DFT results

InBNP [P-6m2, no. 187] | r2SCAN+D3(BJ) | ΔH$_f$ 0.30 eV/atom
MoSSe [P-6m2, no. 187] | PET-OMat-S (machine-learned potential) (remark: doubtful: it includes the strain energy of another functional's geometry) | ΔH$_f$ -0.75 eV/atom
AlWTi [P-6m2, no. 187] | DFT (PBEsol) (remark: without LO-TO splitting) | highest-frequency Γ mode without LO–TO splitting 303 cm⁻¹
Sn2GeSi2 [R3m], +2% biaxial strain in the (0001) plane | DFT-LDA | D(E) averaged from about 0.2 eV below to about 0.2 eV above E$_F$ 0.028 states/eV per atom | ΔE vs. the undeformed cell 9.251 meV per atom | ⟨σ$_∥$⟩ (tension positive) 2.850 GPa
ordered Hg$_{0.5}$Zn$_{0.5}$S$_{0.75}$Se$_{0.25}$ [P3m1, no. 156] | Stillinger-Weber (force field) | bulk modulus K 76 GPa
hexagonal MnNiGe [P63/mmc], -3% biaxial strain in the (0001) plane, other dimensions held | DFT (PBE) | D(E) averaged from about 0.2 eV below to about 0.2 eV above E$_F$ 0.590 states/eV per atom | degree of spin polarisation around E$_F$ -5.04 % | maximum site-projected spin moment 2.605 Bohr magnetons | ΔE vs. the undeformed cell 27.86 meV per atom | ⟨σ$_∥$⟩ (tension positive) -13.11 GPa
Ba2TiSnO6 [Amm2], on the lattice of Pb2TiSnO6 | DFT (PBE) (remark: without LO-TO splitting) | highest-frequency Γ mode without LO–TO splitting 727 cm⁻¹
ordered Hf$_{0.5}$Zr$_{0.5}$N [P-6m2, no. 187] | WC | D(E) averaged from about 0.2 eV below to about 0.2 eV above E$_F$ 0.254 states/eV per atom
ordered Hf$_{0.5}$Ti$_{0.5}$NbN$_2$ [P2/m, no. 10], -1.5% (001) biaxial strain | MACE-MPA-0 (machine-learned potential) | ΔE vs. the undeformed cell 5.541 meV per atom | ⟨σ$_∥$⟩ (tension positive) -5.756 GPa
4H-ZnS [P6$_3$mc, no. 186] | Stillinger-Weber (force field) | average volume per atom 19.7 Å^3/atom [measured: volume = 19.81 Å³/atom (4-layer polytype, diffraction)]
MoSnS2Se2 [P3m1], on the lattice of ZrSnS2Se2 | DFT (PBEsol) | net spin moment 0.00 μB/atom
PtSi [F-43m, no. 216] | DFT (PBE) | bulk modulus K 123 GPa
Ge3Si5 [Cm] | DFT (r2SCAN) (remark: without LO-TO splitting) | highest-frequency Γ mode without LO–TO splitting 496 cm⁻¹
YScAl4N6 [Cm], on the lattice of YScGa4N6 | mBJ | harmonic average of the effective mass of holes over crystal directions 1.628 mₑ
TiSn$_2$SiO$_8$ [Cmm2, no. 35] | SevenNet-0 (machine-learned potential) | min. optical phonon freq. at Γ (imag. as negative) 127.8 cm⁻¹
GeTi$_2$O$_6$ [C2, no. 5] | DFT (PBEsol) (remark: doubtful) | electron effective mass 1.84 mₑ